B1WC run on InAl₄N₂P₃ (R3m) finished: calculated minimum vertical band gap = 0.666 eV
HSE06+D3(BJ) run on cadmium diiodide (CdI₂) (R-3m) finished: calculated minimum vertical band gap = 3.402 eV; vs measured: CdI2 (P63mc): smallest direct gap 3.8 eV (at an unstated temperature, by optical reflectivity, on a single crystal)
MS2 run on Pb₂MgZnS₄ (Pm) finished: calculated minimum vertical band gap = 2.355 eV
r2SCAN meta-GGA run on Pb₄Zn₃S₇ (R3m) (remark: doubtful: the gap is so narrow that the bands may be crossed or inverted) finished: calculated minimum vertical band gap = 1.052 eV
rVV10 run on C₁₂H₄Cl₄S₄ (P2₁/c), at 1 GPa finished: calculated minimum vertical band gap = 2.023 eV
HSE06 hybrid DFT run on MgVPO6 (Cm) finished: calculated minimum vertical band gap = 3.983 eV, hole effective mass mh* harmonically averaged over directions = 5.404 m0
HSE06 hybrid DFT run on InAl₄As₄Sb (I-4m2) finished: calculated minimum vertical band gap = 1.639 eV
evGW0@PBEsol run on ordered Sr₀.₅Ca₀.₅S₂ (P4/nbm) finished: calculated minimum vertical band gap = 2.925 eV, median optical excitation energy = 7.708 eV
rev-vdW-DF2 run on SeOH₂ (Pca2₁), at 3 GPa finished: calculated minimum vertical band gap = 1.847 eV
HSE06+D3 run on octahydridosilsesquioxane (Si₂O₃H₂) finished: calculated minimum vertical band gap = 8.253 eV, median optical excitation energy = 13.73 eV
HISS+SOC run on RbNaAg₂Se₂ (C2/m) finished: calculated minimum vertical band gap = 3.358 eV, hole effective mass mh* harmonically averaged over directions = 1.123 m0
rev-vdW-DF2 run on C₂₂H₁₂N₂O₂S (P-1), at 3 GPa finished: calculated minimum vertical band gap = 0.637 eV
HSE06+D3 run on TiSnPtS6 (R3), +1% biaxial strain in the (0001) plane finished: calculated minimum vertical band gap = 1.754 eV, hole effective mass mh* harmonically averaged over directions = 0.968 m0, strain-induced change in total energy = 1.797 meV per atom, average in-plane normal stress (+ tensile, − compressive) = 1.496 GPa
r²SCAN0 run on Hg₃S₂Se (R3m), on the lattice of Cd3S2Se finished: calculated minimum vertical band gap = 0.899 eV
GW (G0W0 from PBEsol) run on C₁₀H₁₆N₄O₄ (P2₁/c), at 3 GPa finished: calculated minimum vertical band gap = 5.838 eV
GW (G0W0 from HSE06) run on PbZrN2 (R-3m) finished: calculated minimum vertical band gap = 1.704 eV